Computed values

As measured, SiO2 (P42/mnm) has an optical gap of 8.75 eV (single crystal, 290 K, optical absorption threshold). As measured, SiO2 (phase not stated) has a band gap of 9.0 eV (300 K). We ran hybrid DFT (HSE06) on SiO₂ (C222) and found that its theoretical least direct gap is 7.67 eV and its theoretical band gap with spin-orbit coupling is 7.65 eV. We ran hybrid DFT (HSE06) on CrSrF₆ (Fm-3m) and found that its theoretical least direct gap is 3.36 eV. We ran hybrid DFT (HSE06) on UTl₂Te₂O₈ (P-1) and found that its theoretical least direct gap is 3.30 eV, its theoretical band gap with spin-orbit coupling is 3.13 eV and its theoretical least direct gap with spin-orbit coupling is 3.15 eV. When Th₂SbON (I-4m2) is calculated with DFT (r2SCAN), the theoretical least direct gap is 0.79 eV and the theoretical band gap with spin-orbit coupling is 0.54 eV. We ran r2SCAN+rVV10 on HgZn2Cl6 (C2/c) and found that its theoretical least direct gap is 2.96 eV and its theoretical band gap with spin-orbit coupling is 2.89 eV. When Pt₂PdMgO₆ (Cmmm) is calculated with hybrid DFT (HSE06), the theoretical least direct gap is 2.17 eV, the theoretical band gap with spin-orbit coupling is 2.18 eV and the theoretical least direct gap with spin-orbit coupling is 2.18 eV. When BaCa5Te6 (C2/m) is calculated with hybrid DFT (HSE06), the theoretical least direct gap is 2.97 eV, the theoretical band gap with spin-orbit coupling is 1.96 eV and the theoretical least direct gap with spin-orbit coupling is 2.80 eV. We ran DFT (r2SCAN) on In₂Ca₃Si₃O₁₂ (Ia-3d) and found that its theoretical least direct gap is 4.57 eV. When Sr8AuBi5 (I-4) is calculated with r2SCAN+rVV10, the theoretical least direct gap is 0.99 eV and the theoretical band gap with spin-orbit coupling is 0.38 eV. When Sm₄Si₂O₇S₃ (I4₁/amd) is calculated with hybrid DFT (HSE06) (remark: 4f levels left out), the theoretical least direct gap is 3.60 eV. When Rb2RuI2Cl4 (C2/m) is calculated with hybrid DFT (HSE06), the theoretical least direct gap is 1.51 eV. We ran hybrid DFT (HSE06) on AgYbFr₂Br₆ (Fm-3m) and found that its theoretical least direct gap is 2.04 eV. When CaKRbF₄ (I4mm) is calculated with DFT (r2SCAN), the theoretical least direct gap is 6.77 eV. We ran hybrid DFT (HSE06) on In₃Ta₃O₁₂B₂ (P-62m) and found that its theoretical least direct gap is 2.44 eV, its theoretical band gap with spin-orbit coupling is 2.19 eV and its theoretical least direct gap with spin-orbit coupling is 2.42 eV. We ran r2SCAN+U on WMnF₆ (R-3) and found that its theoretical least direct gap is 2.41 eV and its theoretical band gap with spin-orbit coupling is 2.20 eV. When NbInO₄ (P2/c) is calculated with GW (G₀W₀@r2SCAN), the theoretical least direct gap is 5.17 eV, the quasiparticle weight at valence top is 0.75, the quasiparticle weight at conduction bottom is 0.80, the theoretical band gap with spin-orbit coupling is 5.06 eV and the theoretical least direct gap with spin-orbit coupling is 5.17 eV.